| Formula | Space group | System | Functional | Mean atomic volume [Å^3/atom] | lab value |
|---|---|---|---|---|---|
| tetragonal Mo3Fe10Al20Si6 | No. 139 | - | r2SCAN | 13.0 | - |
| monoclinic CaAu3BiF2 | No. 11 | - | r2SCAN | 19.1 | - |
| rhombohedral TiW8Mn | No. 166 | - | r2SCAN | 15.6 | - |
| monoclinic BiRh3S6 | No. 7 | - | r2SCAN+rVV10 | 18.6 | - |
| monoclinic Na3LuBr6 | No. 12 | spin polarisation off | r2SCAN+rVV10 | 29.5 | - |
| tetragonal aluminum phosphate | No. 87 | - | r2SCAN+rVV10 | 19.0 | AlPO4 (P3121): volume 12.86 Å³/atom (diffraction) |
| monoclinic Co2Sb2O5 | No. 12 | - | r2SCAN+U+rVV10 | 14.4 | - |
| orthorhombic Ti2GeO2 | No. 63 | - | r2SCAN | 12.9 | - |